First-principles data

## BiTaO4 in C2
DD-r2SCANH results
theoretical direct gap Eg,dir: 4.574 eV
optical transition energy (median): 8.073 eV
expt.: BiTaO4 (P-1): band gap 2.77 eV (powder, UV-visible diffuse reflectance)

## tetragonal CaTl2SiSe4 in #121
DD-RSH-CAM+SOC results
theoretical bandgap: 1.48 eV

## rhombohedral Li3VS3Se in #160
r2SCAN results
theoretical bandgap: 2.05 eV

## trigonal Sn2GeSe3 in #156
r2SCAN results
heat of formation: -0.32 eV per atom

## tetragonal VAu4 in #139, +1.5% isotropic strain within the (001) plane
PBEsol results
cell volume per atom: 16.3 Å³ per atom

## tetragonal CsNaOsO4 in #82, -0.5% isotropic strain within the (100) plane
r2SCAN results
theoretical direct gap Eg,dir: 1.515 eV

## trigonal BaVZnF6 in #149
r2SCAN results
heat of formation: -3.26 eV per atom

## hexagonal YPtP in #187
r2SCAN results
basal-plane resistivity due to electron-phonon scattering at 300 K: 29.55 μΩ-cm
c-axis electron-phonon resistivity at 300 K: 24.15 μΩ-cm
EPC constant λ: 0.408
electronic mean free path at T = 300 K: 7.179 nm

## orthorhombic Sr2AuCu in #38
PET-MAD-S 1.6 (machine-learned potential) results
cell volume per atom: 28.8 Å³ per atom

## monoclinic Ca4Cu3AuGa2 in #8, -1% isotropic strain within the (001) plane
HSE06 results
cell volume per atom: 21.5 Å³ per atom

## rutile SnO2
r2SCAN0 results
theoretical bandgap: 4.38 eV
expt.: band gap 3.6 eV (n-type)

## trigonal Mo3AlCN in #164
HSE06 results
remark: doubtful: it includes the strain energy of another functional's geometry
heat of formation: -0.04 eV per atom

## Ga2Al2PSb3 in Fmm2
HSE06 results
theoretical bandgap: 1.11 eV

## chalcopyrite CuInS2 in I-42d
PET-MAD-S 1.6 (machine-learned potential) results
remark: without LO-TO splitting
maximum zone-center phonon frequency (no LO-TO splitting): 316 1/cm
expt.: highest zone-centre phonon 328 cm⁻¹ (infrared spectroscopy)

## monoclinic Ba2Au2Sn in #12
HSE06 results
cell volume per atom: 30.6 Å³ per atom

## orthorhombic CdZn4STe4 in #44
PBEsol results
θD from elastic constants: 224.4 K